{"formula": "Fe2GaP", "sg": "P21, no. 4", "xc": "GGA-PBEsol", "net magnetization [Bohr magnetons per atom]": 0.5}
{"formula": "cubic perovskite BaZrO3", "xc": "HSE06@PBE", "calculated energy gap [eV]": 5.0, "experiment": "band gap 5.0 eV (perovskite, powder, optical spectroscopy)"}
{"formula": "PtPdSi2", "sg": "Pmn21, no. 31", "case": "uniaxial strain ε = -0.5% along [100]", "xc": "GGA-PBEsol", "longest Pt–neighbour distance in the first coordination sphere [Å]": 2.890, "mean transverse strain ε_trans [%]": 0.198}
{"formula": "SnSi4C5", "sg": "P3m1", "xc": "DFT-LDA", "E_form [eV atom⁻¹]": 0.1}
{"formula": "RuCoSi4", "sg": "R-3m, no. 166", "case": "under an applied pressure of 8 GPa", "xc": "GGA-PBEsol", "relative volume variation [%]": -3.788}
{"formula": "Ag12Sn3Sb", "sg": "Pmm2", "xc": "GGA-PBE", "E_form [eV atom⁻¹]": 0.0}
{"formula": "GaAlN2", "sg": "Cm", "xc": "GGA-PBE", "calculated lowest direct bandgap [eV]": 2.757}
{"formula": "LiTaO3", "sg": "P4/mbm, no. 127", "xc": "RPBE", "remark": "doubtful: it includes the strain energy of another functional's geometry", "total energy with respect to the Pnma structure [meV atom⁻¹]": -31.13}